With HSE06, we obtain for TaYMgSrO6 (F-43m) a lattice constant a of 7.873 Å, a density of 6.503 g/cm³ and a mean distance to the nearest neighbour of 2.122 Å.
With N12, we obtain for BiSnCu2 (P3m1) (remark: doubtful: it includes the strain energy of another functional's geometry) a formation energy of 0.0 eV per atom.
Calculations on Pt7Mn (R-3m) with PBEsol yield a calculated band gap of 0.0 eV.
Calculations on SbSe2 (C2/m) ((001) biaxial strain, ε = -2%) with PET-OMAD-S+D3(BJ) (machine-learned potential) yield an energy relative to the unstrained cell of 5.798 meV/atom and a mean in-plane stress, positive in tension of -1.811 GPa.
Calculations on AgMg2F5 (Cmcm) with HSE06 yield a lattice constant a of 3.896 Å, a lattice constant b of 10.31 Å, a lattice constant c of 10.10 Å, a density of 4.114 g/cm³ and a mean distance to the nearest neighbour of 2.040 Å.
With PBEsol, we obtain for La2Cu4P3 (I-4m2) a volume of 17 Å³ per atom.
Calculations on BiAsTe (Pnma) with HSE06 yield a calculated smallest direct gap of 0.687 eV.
Calculations on C2N2Se3 (Pnma) (P = 2 GPa) with rVV10 (remark: doubtful) yield a hole mass (harmonic mean over directions) of 1.057 m_e.
Calculations on TiW2O6 (P-6m2) with r2SCAN+rVV10 yield a volume of 12 Å³ per atom.
Calculations on ZnPb2S2Se (Cmc2_1) ((001) biaxial strain, ε = -1%) with r2SCAN yield a calculated band gap of 1.2 eV.
With PBEsol, we obtain for Co6VTa (Pmm2) a magnetic moment of 0.4 μB per atom.
With optB88-vdW, we obtain for MoSTe (P6_3mc) a bulk modulus of 50 GPa.
Calculations on Be3HgS4 (P-43m) with PBEsol+D3(BJ) yield a volume of 16 Å³ per atom.
Calculations on Co5USi3 (P4/mmm) ((001) biaxial strain, ε = +0.75%) with HISS yield a density of states within about 0.2 eV of the Fermi level of 0.357 states/eV per atom, a spin polarisation near the Fermi level of -30.05 % and a largest spin moment on one atom of 1.943 μB.
Calculations on Ga5InBP7 (R3m) with PBEsol yield a volume of 20 Å³ per atom.
Calculations on AuRbCs4O2Te (P4/mmm) (lattice fixed to that of Cs4RbAuO2Se) with TASK (remark: doubtful) yield a hole mass (harmonic mean over directions) of 1.961 m_e.
Calculations on PtCrF6 (P-1) (FM spin arrangement) with HSE06 yield a magnetic moment of 0.2 μB per atom.
Calculations on NbAs (I4_1md) (uniaxial strain ∥ [110]: -1.5%) with HSE06 yield an energy relative to the unstrained cell of 4.570 meV/atom and a uniaxial stress, positive in tension of -5.631 GPa.
With optB88-vdW, we obtain for YRuPt (Imma) a calculated band gap of 0.0 eV.
Calculations on ordered GaP0.2As0.8 (R-3m) with PBEsol yield a calculated band gap of 0.0 eV. Measurements on GaP0.2As0.8 (alloy, F-43m) find a band gap of 1.65 eV (300 K, direct, electroreflectance).
With MS1, we obtain for Si4CGe3 (P3m1) a calculated band gap of 0.0 eV.
With LDA, we obtain for HfZr3S8 (C2/m) (+1.8% shear strain between [010] and [100]) a calculated band gap of 0.7 eV.
Calculations on Rh6CuNiAl4 (I4/mmm) (+2.4% biaxial strain in the (001) plane) with PBEsol yield a volume of 13 Å³ per atom.
With PBEsol, we obtain for ScTiTaO6 (P-31c) a formation energy of -3.2 eV per atom.
Calculations on Zr2N2Te (P-3m1) (uniaxial strain ∥ [11-20]: +1.5%) with r2SCAN yield a mean transverse strain of -0.457 %.
Calculations on Al3Ag7 (C2/m) with EAM (force field) yield a bulk modulus of 99 GPa.
With r2SCAN, we obtain for PbRhSrBa (R3m) a volume of 41 Å³ per atom.
Calculations on Al2CoDy (Cmcm) with PBEsol+SOC yield a density of states within about 0.2 eV of the Fermi level of 2.227 states/eV per atom, a largest spin moment on one atom of 4.594 μB and a largest orbital moment on one atom, in size of 2.826 μB.
Calculations on Au5Ta (P-62m) with r2SCAN yield a formation energy of 0.0 eV per atom.
Calculations on Ga3Zn3Cu2 (R32) with r2SCAN yield a volume of 14 Å³ per atom.
Calculations on C6Cl2N2S4 (P2_1/c) with r2SCAN+D3(BJ) yield a lattice constant a of 3.823 Å, a lattice constant b of 7.921 Å, a lattice constant c of 15.47 Å, a density of 2.132 g/cm³, a mean distance to the nearest neighbour of 1.490 Å and a β of the conventional cell of 95.95 °. Experiment gives it a = 3.85, b = 7.958, c = 15.528 Å (293 K, X-ray diffraction, on the paper's own axes).
Calculations on Xe (P6_3/mmc) (P = 3 GPa) with rVV10 yield an electron effective mass of 0.29 electron masses.